Simulation summary

HSE06+D3 run on spinel MgIn₂Se₄ finished: mean atomic volume = 25.5 Å^3/atom
PBEsol run on Cs₂Rh₂NiS₄ (space group Cmcm, No. 63) finished: mean atomic volume = 24.3 Å^3/atom
MACE-MPA-0 (machine-learned potential) run on Cd₂As₂O₇ (space group P1̄, No. 2) finished: mean atomic volume = 14.5 Å^3/atom [experiment: Cd2As2O7 (C2/m): volume = 13.55 Å³/atom (293 K, diffraction)]
r²SCAN run on MgCdS2 (space group P-4m2) finished: mean atomic volume = 24.0 Å^3/atom
HSE12 run on Ag₈In₃Sn (space group R3m, No. 160), +1% uniaxial strain along [0001] finished: mean atomic volume = 20.5 Å^3/atom
PET-OMat-S (machine-learned potential) run on W₃MoCu₂Ga₁₀ (space group P4/mmm, No. 123) finished: mean atomic volume = 15.0 Å^3/atom
PBEsol run on W₃Ni₄ (space group I4/mmm, No. 139) finished: mean atomic volume = 12.7 Å^3/atom
MACE-MPA-0 (machine-learned potential) run on YRu4Si6 (space group I-42m), -4.5% uniaxial strain along [110] finished: mean atomic volume = 16.4 Å^3/atom